DFT results

CAM-B3LYP predicts that CuPN2 in I-42d (-2.4% biaxial strain in the (110) plane) has a calculated smallest direct gap of 6.892 eV.

rev-vdW-DF2 gives NaTlCdSe2 in C2/m a calculated smallest direct gap of 0.911 eV.

RS-DDH+SOC gives orthorhombic CaZn5O6 in C222, No. 21 a calculated smallest direct gap of 3.530 eV.

BLYP predicts that 2H-YCuO2 in P63/mmc, No. 194 (+1% biaxial strain in the (0001) plane) has a calculated smallest direct gap of 2.693 eV.

DFT-r2SCAN predicts that chalcopyrite lithium indium telluride (+2.4% biaxial strain in the (110) plane) has a calculated smallest direct gap of 1.754 eV. In the lab, unstrained LiInTe2 (chalcopyrite, I-42d) shows a band gap of 1.46 eV.

DFT-HSE06 gives trigonal CaPtWO6 in P312, No. 149 a calculated smallest direct gap of 3.604 eV.

SCAN0 predicts that Na2SiS3 in Cmc21 (on the lattice of Ag2SiS3) has a calculated smallest direct gap of 5.223 eV.

DFT (LDA) gives trigonal YGaSe3 in P3m1, No. 156 a calculated smallest direct gap of 0.295 eV.

PBEsol+SOC predicts that cubic TiMnRhSi in F-43m, No. 216 has a calculated smallest direct gap of 0.421 eV.

mBJ predicts that tetragonal Ga2AlN3 in I-4m2, No. 119 has a calculated smallest direct gap of 3.535 eV. Experiment gives Ga2AlN3 (alloy, P63mc) a band gap of 4.09 eV (film, photoluminescence peak).

r2SCANh predicts that rhombohedral HgZn3S4 in R3m, No. 160 has a calculated smallest direct gap of 1.850 eV.

DFT-HSE06 gives orthorhombic Al3Ga2As5 in Imm2, No. 44 a calculated smallest direct gap of 2.130 eV.

DFT-HSE06 gives Hf2GeSiO8 in C2/m a calculated smallest direct gap of 3.342 eV.

DD-r2SCANH+SOC gives tetragonal CsCdTlF4 in I4mm, No. 107 a calculated smallest direct gap of 7.282 eV.

DSH+SOC predicts that Li2HgSiSe2Te2 in Fmm2 (+3.6% shear strain between [010] and [100]) has a calculated smallest direct gap of 1.611 eV.

revTPSS gives monoclinic zirconia in P21/c, No. 14 (at 5 GPa) a calculated smallest direct gap of 3.969 eV. Experiment gives ZrO2 (monoclinic, P21/c) at ambient pressure a smallest direct gap of 5.3 eV (electron energy loss spectroscopy).

DD-r2SCANH gives monoclinic HfPbGe2O8 in P2/m, No. 10 (on the lattice of HfSnGe2O8) a calculated smallest direct gap of 3.367 eV.

rMS-RPBEl predicts that trigonal In2Ga2PAs3 in P3m1, No. 156 (at 4 GPa) (remark: doubtful: the gap is so narrow that the bands may be crossed or inverted) has a calculated smallest direct gap of 0.078 eV.

DFT-HSE06 gives In4AlGaN6 in Pm (+2% uniaxial strain along [100], other dimensions held) a calculated smallest direct gap of 1.140 eV, an energy relative to the unstrained cell of 4.775 meV/atom and a uniaxial stress, positive in tension of 5.487 GPa.

CAM-B3LYP gives AsSeI in P21/m a calculated smallest direct gap of 4.028 eV.

DFT-HSE06 predicts that rhombohedral magnesium telluride in R3m, No. 160 has a calculated smallest direct gap of 3.282 eV. In experiments on MgTe (zincblende, F-43m), the band gap is 3.4 eV (direct, low temperature).

M06 predicts that double perovskite Ba2MgTeO6 has a calculated smallest direct gap of 4.952 eV.

DD-r2SCANH gives triclinic Rb2Na2ZrS3Se in P1, No. 1 (on the lattice of Cs2Na2ZrS3Se) a calculated smallest direct gap of 5.322 eV.

SCAN predicts that tetragonal silicon carbide in P42/mnm, No. 136 has a calculated smallest direct gap of 3.296 eV. Experiment gives SiC (3C, F-43m) a smallest direct gap of 6.0 eV (298 K).